Calculated properties

At the DFT (PBE) level, TiSnO4 (No. 30) (ε_[010] = -0.8%, uniaxial) shows a first-shell O bond distance (max.) of 2.233 Å and an avg. transverse strain εT of 0.293 %.
At the DFT (PBE) level, α-Si3N4 (P31c) (-2.4% biaxial strain in the (10-10) plane) shows an average volume per atom of 10 Å³ per atom. In experiments on unstrained Si3N4 (P31c), the volume is 10.49 Å³/atom (diffraction).
At the DFT (PBEsol) level, a nanosheet of MoSe2 (uniaxial strain εyy = +2%, y in-plane and ⊥ shortest lattice vector) shows an ionization energy of 5.4 eV.
At the DFT (r2SCAN) level, Li2RhIn (F-43m) (at 5 GPa) shows a calculated electronic band gap of 0.0 eV.
At the DFT (LDA) level, cubic perovskite CdTiO3 (Pm-3m) (remark: doubtful: it includes the strain energy of another functional's geometry) shows a ΔEf of -2.3 eV per atom. In the lab, CdTiO3 (phase not stated) shows a formation enthalpy of -1231.8 kJ/mol (298 K).
According to DFT (PBEsol), Mn2Ni2N (No. 65) has an electronic density of states near the Fermi level (within about 0.2 eV) of 0.756 states/eV per atom, an electron spin polarization in an energy window around EF of -25.68 % and a maximum local spin moment of 2.644 μB.
According to DFT (PBE), YCl3 (Pm-3m) has a shear modulus (VRH average) of 16.75 GPa, a Young's modulus (Voigt–Reuss–Hill average) of 43.60 GPa, an elastic stiffness coefficient c11 of 96.24 GPa, an elastic stiffness coefficient c12 of 6.79 GPa and an elastic stiffness coefficient c44 of 7.43 GPa.
According to optB88-vdW, Mn6AlGaC2 (No. 225) has a magnetization M of 0.8 μB per atom.
At the DFT (PBE) level, SnWO5 (No. 31) shows a hole effective mass (harmonic mean over directions) of 2.396 mₑ.
According to DFT (PBEsol), Ba2CaTi3O9 (No. 35) has an average volume per atom of 12 Å³ per atom.
According to SevenNet-l3i5 (machine-learned potential), AuCuPtSn (No. 216) has an elastic stiffness coefficient c11 of 92.98 GPa, an elastic stiffness coefficient c12 of 126.2 GPa and an elastic stiffness coefficient c44 of 13.19 GPa.
At the DFT (LDA) level, Y3TlZnP4 (P-43m) (at 2 GPa) shows an average volume per atom of 27 Å³ per atom.